Computed values

According to PBE, Fe2Cu2InAl (space group P-6m2) (at 10 GPa) has an atomic volume of 13 Å³ per atom.
According to PBE, KVO2S (space group P4mm) has an atomic volume of 17 Å³ per atom.
At the rigid-ion Morse (force field) level, ZrGeTi2O8 (space group P3) (at 8 GPa) shows an atomic volume of 19 Å³ per atom.
At the SevenNet-l3i5 (machine-learned potential) level, SnGeHfSiO₈ (space group No. 44) shows an atomic volume of 11 Å³ per atom.
At the r2SCAN level, wurtzite GaN (space group P63mc) shows an atomic volume of 12 Å³ per atom. As measured, it has a volume of 11.52 Å³/atom (diffraction).
At the PET-OMat-S (machine-learned potential) level, Ag₃Au (space group No. 59) (under uniaxial strain of -1.2% in the [010] direction) shows an atomic volume of 18 Å³ per atom.
At the LDA level, Pb2ZrTiO6 (space group Pmm2) shows an atomic volume of 13 Å³ per atom.
At the SevenNet-0 (machine-learned potential) level, GeZrO₃ (space group No. 38) shows an atomic volume of 15 Å³ per atom.
At the PBEsol level, clinopyroxene MgCaSi₂O₆ (biaxial ε∥ = +2%, (001) plane) shows an atomic volume of 11 Å³ per atom. Measurements on unstrained MgCaSi2O6 (C2/c) find a volume of 10.98 Å³/atom (diffraction).
At the PBE+D3(BJ) level, SbB₇N₈ (space group No. 8) (under uniaxial strain of +0.75% in the [010] direction) shows an atomic volume of 11 Å³ per atom.
At the MEAM (force field) level, L12 FeNi₃ (biaxial ε∥ = -3%, (001) plane) shows an atomic volume of 11 Å³ per atom. In the lab, unstrained FeNi3 (Pm-3m) shows a volume of 11.14 Å³/atom (diffraction).
At the PBEsol level, NbTa₂MoC₄ (space group No. 25) (external pressure of 5 GPa) shows an atomic volume of 11 Å³ per atom.
At the PBEsol level, ordered Hf₀.₅Zr₀.₅O₂ (space group No. 115) shows an atomic volume of 11 Å³ per atom.
At the r2SCAN level, Cd4S3Se (space group C2/m) (-0.5% biaxial strain in the (001) plane) shows an atomic volume of 21 Å³ per atom.
At the PBEsol level, B2NP (space group R3m) shows an atomic volume of 9 Å³ per atom.
According to PBE+D3(BJ), SnSeTe (space group No. 156) has an atomic volume of 27 Å³ per atom.
According to PBE, AlNb₂C MAX phase (space group No. 194) (biaxial ε∥ = -1.5%, (0001) plane) has an atomic volume of 14 Å³ per atom.
According to PBEsol, Ta₂AgKO₆ (space group No. 155) has an atomic volume of 12 Å³ per atom.
At the LDA level, Al₂AgCo (space group No. 123) (biaxial ε∥ = -2.4%, (001) plane) shows an atomic volume of 13 Å³ per atom.
At the optB88-vdW level, ordered Cd₀.₅Zn₀.₅S₀.₅Se₀.₅ (space group No. 187) shows an atomic volume of 27 Å³ per atom.
At the MACE-MPA-0+D3(BJ) (machine-learned potential) level, ordered Hf₀.₅Zr₀.₂₅Ti₀.₂₅O₂ (space group No. 111) (under uniaxial strain of +0.8% in the [100] direction) shows an atomic volume of 11 Å³ per atom.
At the PBE+U level, GdCu4Ga4Al4 (space group I4/mmm) shows an atomic volume of 16 Å³ per atom.
At the PBE level, CoLuGe (space group No. 62) shows an atomic volume of 17 Å³ per atom.
According to GFN1-xTB (tight binding), ordered W₀.₅Mo₀.₅S₀.₅Se₁.₅ (space group No. 156) (remark: doubtful: it relaxed to a cell whose proportions differ from the given one's by over 8%) has an atomic volume of 19 Å³ per atom.
According to PET-OMat-S (machine-learned potential), MoReO₆ (space group No. 99) (under uniaxial strain of +3% in the [100] direction) has an atomic volume of 14 Å³ per atom.
According to PW91, AlBiO₃ (space group No. 160) has an atomic volume of 11 Å³ per atom.
At the MACE-MPA-0 (machine-learned potential) level, VAsBr (space group No. 65) (external pressure of 2 GPa) (remark: doubtful: it relaxed to a cell whose proportions differ from the given one's by over 8%) shows an atomic volume of 22 Å³ per atom.
At the PET-OMat-S (machine-learned potential) level, AlIn₆As₄Sb₃ (space group No. 160) shows an atomic volume of 32 Å³ per atom.
At the PBE level, TaTiO₄ (space group No. 115) shows an atomic volume of 11 Å³ per atom.
At the PBEsol level, In7AlP3Sb5 (space group P3m1) shows an atomic volume of 30 Å³ per atom.
At the rev-vdW-DF2 level, Pt₃TeSe₅ (space group No. 156) shows an atomic volume of 21 Å³ per atom.
At the PBEsol level, ordered Sc₀.₅In₀.₅N (space group No. 31) (under uniaxial strain of +2.4% in the [001] direction) shows an atomic volume of 15 Å³ per atom.